First-principles data

At the HSE06@PBE level, W<sub>3</sub>MoSe<sub>8</sub> (tungsten molybdenum selenide) (Pmm2) shows a calculated E<sub>g</sub> of 1.35 eV.
At the HSE06 level, ThHf<sub>2</sub>O<sub>6</sub> (thorium hafnium oxide) (C2/c) (on the lattice of ThTi2O6) shows a calculated E<sub>g</sub> of 6.25 eV.
At the GW (G0W0 from PBE) level, rock salt calcium selenide (Fm-3m) (+3.38% shear strain between [001] and [110]) shows a calculated E<sub>g</sub> of 3.49 eV. Measurements on unstrained CaSe (NaCl structure, Fm-3m) find a band gap of 3.85 eV (2 K, indirect, X-Gamma).
At the HSE06@PBE level, Zn<sub>4</sub>GeSi<sub>3</sub>P<sub>8</sub> (P-4) shows a calculated E<sub>g</sub> of 1.96 eV.
At the GW (G0W0 from PBE) level, CdS (F-43m) (on the lattice of CdSe) shows a calculated E<sub>g</sub> of 1.35 eV. Measurements on unstrained CdS (wurtzite, zincblende) find a band gap of 2.42 eV (300 K, direct).
According to HSE06, ZrP<sub>2</sub>S<sub>6</sub> (Fdd2) (on the lattice of TiP2S6) has a calculated E<sub>g</sub> of 2.96 eV.
According to PBE0@PBE, a 2D sheet of cadmium(II) bromide (CdBr<sub>2</sub>) has a calculated E<sub>g</sub> of 5.09 eV.
According to HSE06@PBE, M-yttrium niobate has a calculated E<sub>g</sub> of 5.58 eV. In the lab, it shows a band gap of 4.55 eV (monoclinic fergusonite, powder, UV-vis diffuse reflectance).
According to WC, SnHfSi<sub>2</sub>O<sub>8</sub> (I-4m2) has a calculated E<sub>g</sub> of 2.51 eV.
According to GGA-PBEsol, elemental silver (Ag) (+1% uniaxial strain along [001]) has a calculated E<sub>g</sub> of 0.00 eV. When unstrained Ag (Fm-3m) is measured, the band gap is 0 eV (a metal, no gap).
According to HSE06@PBE, Ca<sub>3</sub>AsPO<sub>8</sub> (R3m) (+3% uniaxial strain along [11-20]) has a calculated E<sub>g</sub> of 6.29 eV.
According to MS2, a 2D sheet of Ge<sub>4</sub>Te<sub>3</sub>S has a calculated E<sub>g</sub> of 0.91 eV.
According to GGA-PBEsol, CoWP (cobalt tungsten phosphide) (Pnma) (-1% uniaxial strain along [010]) has a calculated E<sub>g</sub> of 0.00 eV.
According to HSE06@PBE, cotunnite (PbCl2) (Pnma) has a calculated E<sub>g</sub> of 4.75 eV. In the lab, it shows a band gap of 4.86 eV (probably a direct gap, at an unstated temperature, from optical spectra, on microcrystals embedded in NaCl).
At the PBE0@PBE level, B<sub>3</sub>PAsSb (P3m1) shows a calculated E<sub>g</sub> of 1.79 eV.
According to GGA-PBE, BaAg<sub>2</sub>ZrTe<sub>4</sub> (barium silver zirconium telluride) (Cmm2) (-0.5% uniaxial strain along [010]) has a calculated E<sub>g</sub> of 1.27 eV.
According to PBE0, Al4Sb3Bi (P-4m2) has a calculated E<sub>g</sub> of 2.17 eV.
At the HSE06@PBE level, GeSi7 (Pmm2) shows a calculated E<sub>g</sub> of 1.07 eV.
At the HSE06@PBE level, W<sub>2</sub>MoS<sub>6</sub> (tungsten molybdenum sulfide) (P3m1) shows a calculated E<sub>g</sub> of 1.43 eV.
According to GGA-PBE, Zr3NbN4 (I4/mmm) has a calculated E<sub>g</sub> of 0.00 eV.
According to mBJ, Bi<sub>3</sub>SbSeTe<sub>5</sub> (Cm) has a calculated E<sub>g</sub> of 0.79 eV.
At the HSE06@PBE level, thortveitite-type magnesium pyroarsenate (+1.6% uniaxial strain along [100]) shows a calculated E<sub>g</sub> of 5.13 eV.
According to rev-vdW-DF2, Sn<sub>6</sub>SiC<sub>3</sub> (R3m) has a calculated E<sub>g</sub> of 0.00 eV.
At the revPBE level, KBi2 (Fd-3m) shows a calculated E<sub>g</sub> of 0.00 eV. In the lab, it shows a band gap of 0 eV (a metal, no gap).
At the HSE06@PBE level, 2H-tungsten diselenide (-0.5% biaxial strain in the (0001) plane) shows a calculated E<sub>g</sub> of 1.27 eV. In the lab, WSe2 (P63/mmc) shows a band gap of 1.2 eV (n-type).
According to GGA-PBEsol, Ni<sub>3</sub>Y<sub>2</sub>SbCl (R3m) has a calculated E<sub>g</sub> of 0.00 eV.
According to GGA-PBE, intermetallic TaWAl (P-6m2) has a calculated E<sub>g</sub> of 0.00 eV.
At the PBE0 level, In<sub>2</sub>Ba<sub>3</sub>O<sub>5</sub>F<sub>2</sub> (I4/mmm) shows a calculated E<sub>g</sub> of 4.12 eV.
At the GGA-PBEsol level, Ni<sub>5</sub>Ge<sub>3</sub> (nickel germanide) (C2/c) (at 20 GPa) shows a calculated E<sub>g</sub> of 0.00 eV.
According to GGA-PBE, MoNbN<sub>2</sub> (molybdenum niobium nitride) (R-3m) (on the lattice of ZrNbN2) has a calculated E<sub>g</sub> of 0.00 eV.
At the GW (G0W0 from PBE) level, MoWSSe<sub>3</sub> (P3m1) (-0.75% biaxial strain in the (0001) plane) shows a calculated E<sub>g</sub> of 1.16 eV.
At the TPSS level, NiFe (P-6m2) (+4.5% shear strain between [1-100] and [0001]) shows a calculated E<sub>g</sub> of 0.00 eV.